Computed values

Formula; Symmetry; Case; Theory; Remark; Result; lab value
Ti4CN3; C2/m, No. 12; uniaxial [100] strain of +0.8%; DFT (PBEsol); -; "lattice parameter a 9.998 angstrom; b 2.981 angstrom; lattice parameter c 5.166 angstrom; crystal density 5.377 g/cc; nearest-neighbor distance averaged over all atoms 2.107 angstrom; minimum first-shell distance around Ti 2.100 angstrom"; -
SnGe2O6; C2, No. 5; (001) in-plane biaxial strain of +1.2%; DFT (r2SCAN); -; "lattice parameter a 9.257 angstrom; b 4.999 angstrom; lattice parameter c 5.823 angstrom; crystal density 4.437 g/cc; nearest-neighbor distance averaged over all atoms 1.769 angstrom; minimum first-shell distance around O 1.738 angstrom"; -
RuNbO4; Cmmm, No. 65; (100) in-plane biaxial strain of +0.8%; DFT (PBE); -; "lattice parameter a 6.666 angstrom; b 6.785 angstrom; lattice parameter c 3.071 angstrom; crystal density 6.169 g/cc; nearest-neighbor distance averaged over all atoms 2.016 angstrom; minimum first-shell distance around O 2.004 angstrom"; -
Sr2HfTiO6; Pmm2, No. 25; -; DFT (PBE); -; "lattice parameter a 4.055 angstrom; b 8.016 angstrom; lattice parameter c 4.115 angstrom; crystal density 6.178 g/cc; nearest-neighbor distance averaged over all atoms 2.103 angstrom"; -
half-Heusler TiNiSb; -; -; DFT (PBEsol); -; "lattice parameter a 5.873 angstrom; crystal density 7.488 g/cc; nearest-neighbor distance averaged over all atoms 2.543 angstrom"; a = 5.878 Å (diffraction)
B2 TiOs; Pm-3m, No. 221; -; DFT (PBEsol); -; "lattice parameter a 3.061 angstrom; crystal density 13.79 g/cc; nearest-neighbor distance averaged over all atoms 2.651 angstrom"; a = 3.077 Å (B2)
Sc3In2GaSe6Te3; -; sheet; DFT (PBEsol); -; "lattice parameter a 6.759 angstrom; ⟨d_NN⟩ (Sc site, 6-fold coordination) 2.808 angstrom"; -
TiGeN2O; Cc, No. 9; -; DFT (r2SCAN); -; "lattice parameter a 9.802 angstrom; b 6.000 angstrom; lattice parameter c 5.244 angstrom; crystal density 3.543 g/cc; nearest-neighbor distance averaged over all atoms 1.801 angstrom; β (conventional cell) 90.13 degrees"; -
MnFeAlSb; P21, No. 4; uniaxial [001] strain of +3%; DFT (PBE); -; "lattice parameter a 4.834 angstrom; b 4.916 angstrom; lattice parameter c 5.059 angstrom; crystal density 7.169 g/cc; nearest-neighbor distance averaged over all atoms 2.509 angstrom; minimum first-shell distance around Al 2.464 angstrom"; -
LuNbS6; -; isolated sheet, +1.5% in-plane uniaxial strain perpendicular to the shortest lattice vector; DFT (PBEsol); -; "lattice parameter a 3.431 angstrom; b 5.119 angstrom; nearest-neighbor distance averaged over all atoms 2.308 angstrom; thickness excluding van der Waals radii 6.102 angstrom; minimum first-shell distance around Nb 2.488 angstrom; longest Nb bond length in the first coordination shell 2.667 angstrom"; -
ordered HfS1.5Se0.5; P3m1, No. 156; -; PBE+D3(BJ); -; "lattice parameter a 3.633 angstrom; lattice parameter c 11.66 angstrom; crystal density 6.632 g/cc; nearest-neighbor distance averaged over all atoms 2.562 angstrom; minimum first-shell distance around S 2.533 angstrom; longest S bond length in the first coordination shell 2.548 angstrom"; -
CsRbSn2Cl6; P4/mmm, No. 123; at p = 3 GPa; DFT (PBEsol); -; "lattice parameter a 5.325 angstrom; lattice parameter c 10.66 angstrom; crystal density 3.674 g/cc; nearest-neighbor distance averaged over all atoms 2.877 angstrom; minimum first-shell distance around Rb 3.724 angstrom; longest Rb bond length in the first coordination shell 3.765 angstrom"; -
W2MoCo; Fm-3m, No. 225; uniaxial [111] strain of +0.8%; DFT (PBEsol); -; "lattice parameter a 6.130 angstrom; crystal density 15.07 g/cc; nearest-neighbor distance averaged over all atoms 2.648 angstrom; minimum first-shell distance around Mo 2.649 angstrom; longest Mo bond length in the first coordination shell 2.670 angstrom; mean ε_trans -0.236 %"; -
Li2NiCo3O8; R3m; at 4.5 GPa; DFT (PBE); -; "lattice parameter a 5.626 angstrom; lattice parameter c 13.89 angstrom; crystal density 4.937 g/cc; nearest-neighbor distance averaged over all atoms 1.863 angstrom; minimum first-shell distance around Li 1.886 angstrom; longest Li bond length in the first coordination shell 2.003 angstrom"; -
LuTaO4; Cmc21; at 10 GPa; DFT (r2SCAN); -; "lattice parameter a 3.796 angstrom; b 14.54 angstrom; lattice parameter c 5.249 angstrom; crystal density 9.630 g/cc; nearest-neighbor distance averaged over all atoms 1.970 angstrom; ⟨d_NN⟩ (Lu site, 7-fold coordination) 2.317 angstrom"; LuTaO4 (phase not stated) at ambient pressure: density = 9.75 g/cm³
LuScAuGa; F-43m, No. 216; -; DFT (PBEsol); -; "lattice parameter a 6.831 angstrom; crystal density 10.14 g/cc; nearest-neighbor distance averaged over all atoms 2.958 angstrom"; -
Ba2YNbO6; Fm-3m; -1% biaxial strain in the (111) plane; DFT (PBEsol); -; "lattice parameter a 8.376 angstrom; crystal density 6.246 g/cc; nearest-neighbor distance averaged over all atoms 2.197 angstrom; minimum first-shell distance around Ba 2.944 angstrom; longest Ba bond length in the first coordination shell 3.010 angstrom; strain component in the direction normal to (111) 0.919 %"; unstrained Ba2YNbO6 (Fm-3m): a = 8.436 Å, density = 6.11 g/cm³
Sn2Si4CGe5; P3m1, No. 156; -; DFT (PBEsol); -; "lattice parameter a 3.907 angstrom; lattice parameter c 19.57 angstrom; crystal density 4.654 g/cc; nearest-neighbor distance averaged over all atoms 2.359 angstrom"; -
Pb2CdI6; P3m1, No. 156; -; rev-vdW-DF2; -; "lattice parameter a 4.440 angstrom; lattice parameter c 21.09 angstrom; crystal density 5.940 g/cc; nearest-neighbor distance averaged over all atoms 3.173 angstrom"; -
Zr2VC; P63/mmc, No. 194; -; DFT (PBEsol); -; "lattice parameter a 3.208 angstrom; lattice parameter c 14.30 angstrom; crystal density 6.394 g/cc; nearest-neighbor distance averaged over all atoms 2.439 angstrom"; -
MnNiTi2O6; R3, No. 146; -; PBE+U; -; "lattice parameter a 5.133 angstrom; lattice parameter c 14.18 angstrom"; -
CaFe3Al9; R32; -; DFT (PBE); -; "lattice parameter a 7.316 angstrom; lattice parameter c 28.05 angstrom"; -
Sr2IrNiO6; I4/m, No. 87; at p = 16 GPa; DFT (PBE); doubtful; "lattice parameter a 5.361 angstrom; lattice parameter c 7.850 angstrom; crystal density 7.687 g/cc; nearest-neighbor distance averaged over all atoms 2.042 angstrom; minimum first-shell distance around Ni 1.935 angstrom; longest Ni bond length in the first coordination shell 1.985 angstrom"; -
MgZn6O7; R3m, No. 160; (0001) in-plane biaxial strain of +2%; DFT (PBEsol); -; "lattice parameter a 3.291 angstrom; lattice parameter c 54.26 angstrom; crystal density 5.173 g/cc; nearest-neighbor distance averaged over all atoms 1.983 angstrom; minimum first-shell distance around Mg 1.985 angstrom; longest Mg bond length in the first coordination shell 1.985 angstrom"; -